V3Ga [P63/mmc]; HSE06 hybrid DFT; theoretical band gap: 0.00 eV; vs observed: V3Ga (Pm-3n): band gap = 0 eV (a metal, no gap)
HfMn2TeO8 [Cmmm], ferromagnetic (001) planes stacked antiferromagnetically; PBEsol+SOC; largest spin moment on one atom: 3.482 μB; largest orbital moment on one atom, in size: 0.008 μB; energy relative to the ferromagnetic start: 147.5 meV per Mn atom
Zn2AgKF6 [P4/mmm]; rSCAN; theoretical smallest direct gap: 3.348 eV
MoCs2I6 [P-3m1]; GGA-PBEsol; magnetic moment: 0.22 μB per atom
Al2YLaO6 [Pmma], ordered, space group Pmma, 67% unlike pairs; TPSS (remark: doubtful: it includes the strain energy of another functional's geometry); formation energy: -3.42 eV per atom
ZrTaNbReS8 [Cm]; r2SCAN+D3(BJ); density of states within about 0.4 eV of the Fermi level: 0.328 states/eV per atom
RuNb8 [I4/mmm], -1% [100] uniaxial strain; GGA-PBEsol; volume: 16.8 Å³ per atom
LaB2C [R-3m]; MACE-MPA-0 (machine-learned potential); shear modulus (Hill average): 81.64 GPa; Young's modulus (Hill average): 207.3 GPa; elastic constant C11: 319.2 GPa; elastic constant C12: 87.84 GPa; elastic constant C13: 77.81 GPa; elastic constant C33: 238.6 GPa
Ta3NbRu3Co [Amm2], +3% shear strain between [100] and [001]; r2SCAN meta-GGA (remark: doubtful: the average over energy may be far from the value at the Fermi level itself, and can even change the other way); density of states within about 0.2 eV of the Fermi level: 0.803 states/eV per atom
Sn4SSe6Te [P3m1]; rVV10; elastic constant C33: 32.25 GPa; elastic constant C44: 8.07 GPa; Poisson's ratio (Hill average): 0.315
Mg2HgS2Se [R3m]; GGA-PBEsol; volume: 24.6 Å³ per atom
Ga2V12SiGe [Fm-3]; r2SCAN meta-GGA; density: 6.648 g/cm³; mean distance to the nearest neighbour: 2.403 Å; lattice constant a: 9.475 Å; mean distance from the Ga site to its 12 nearest neighbours: 2.660 Å
Zr3IrCu2Al3 [P-62m], at 12 GPa; LAK; theoretical band gap: 0.00 eV
MgMnRu2 [R-3m]; HSE12s; density of states within about 0.4 eV of the Fermi level: 0.499 states/eV per atom; spin polarisation near the Fermi level: -50.11 %; largest spin moment on one atom: 4.420 μB
InCo2Sr2 [Immm], magnetic ordering: ferromagnetic; HSE06 hybrid DFT; theoretical band gap: 0.00 eV
TlNp3 [Pm-3m]; PET-OMat-S (machine-learned potential); formation energy: 0.51 eV per atom
CoNiV4Se8 [P-1], at 5 GPa; r2SCAN meta-GGA; volume: 16.2 Å³ per atom
AgHg2La8 [C2/m]; r2SCAN meta-GGA; theoretical band gap: 0.00 eV
RhHf [P4/mmm]; r2SCAN meta-GGA; density of states within about 0.2 eV of the Fermi level: 0.912 states/eV per atom; mean Fermi velocity: 5.323 10⁵ m/s; elastic constant C11: 170.2 GPa; elastic constant C12: 204.3 GPa; elastic constant C13: 196.9 GPa; elastic constant C33: 199.9 GPa
InGeTe3 [P-31m], biaxially strained by +0.5% in the (0001) plane; r2SCAN+rVV10; strain normal to the (0001) plane: -0.419 %
barium zinc oxide [P3_121]; DD-RSH-CAM; theoretical smallest direct gap: 5.250 eV
In2AgAu9 [I4/mmm], ordered, space group I4/mmm, 56% unlike pairs; GGA-PBEsol; formation energy: -0.10 eV per atom
AlCoMn2 [F-43m]; MACE-MPA-0 (machine-learned potential); volume: 11.7 Å³ per atom
CuNpPO [P4/nmm], +2.4% uniaxial deformation along [001], cell otherwise fixed; HSE06 hybrid DFT; magnetic moment: 0.75 μB per atom
VBSe [R-3m]; HSE06 hybrid DFT; density of states within about 0.2 eV of the Fermi level: 0.202 states/eV per atom
Zr3PbBa2O9 [C2]; GGA-PBEsol; volume: 14.6 Å³ per atom
BiZrSrSbO8 [Cm]; HSE06 hybrid DFT; electron effective mass: 0.35 electron masses
PdSe [R-3m]; r2SCAN+rVV10; formation energy: -0.24 eV per atom
PbHg2Te3 [P-3m1], at 2 GPa; GGA-PBEsol; volume: 28.0 Å³ per atom
Pb7SiC4 [P3m1]; HSE06 hybrid DFT; theoretical band gap: 0.00 eV
ScSn2TaO6 [Fm-3m]; MACE-MPA-0 (machine-learned potential); lowest optical phonon at the zone centre (negative if imaginary): -183.1 cm⁻¹
cobaltic sulfide [R-3c]; GGA-PBEsol; density of states within about 0.2 eV of the Fermi level: 0.278 states/eV per atom